Q: What does PBE give for FeNi2 (Cmmm) (+1.5% biaxial strain in the (100) plane)?
A: The maximum distance from Fe to its first-shell neighbors is 2.571 Å and the ε_⊥ (normal to the (100) plane) is -1.840 %.

Q: What does GW (G0W0 from PBEsol) give for cubic perovskite lead metastannate (Pm-3m, #221)?
A: The calculated energy band gap is 2.1 eV.
Experimentally, PbSnO3 (Fd-3m) has a band gap of 2.8 eV (powder, UV-vis diffuse reflectance).

Task: estimate the PET-OMat-S (machine-learned potential) result for Fe13Mn3 (P4/mmm, #123) (remark: without LO-TO splitting).
Answer: maximum zone-center phonon frequency (no LO-TO splitting) 319 1/cm

Task: estimate the PBE result for Na2H2OS (Pm).
Answer: crystal density 1.757 g/cm3, average distance from each atom to its closest neighbor 1.547 Å, a 3.840 Å, b-axis lattice constant 4.075 Å, c lattice constant 5.873 Å and angle between the a and c axes of the conventional cell 98.95 deg

Task: estimate the PBE result for Hf2ZrTiO8 (I-42m, #121) ((001) biaxial strain, ε = +1%).
Answer: volume per atom 11 Å³ per atom

Q: What does PBEsol give for Ba2ZrPbO6 (P4/mmm, #123) ((001) biaxial strain, ε = +1.2%) (remark: without LO-TO splitting)?
A: The maximum zone-center phonon frequency (no LO-TO splitting) is 706 1/cm.

Q: What does PBEsol give for cesium bisulfate (P2_1/c, #14)?
A: The d_min(H–first shell) is 1.077 Å and the maximum distance from H to its first-shell neighbors is 1.077 Å.

Task: estimate the LDA result for gray tin (tin) (under 1.5 GPa pressure).
Answer: electronic density of states near the Fermi level (within about 0.2 eV) 0.051 states/eV per atom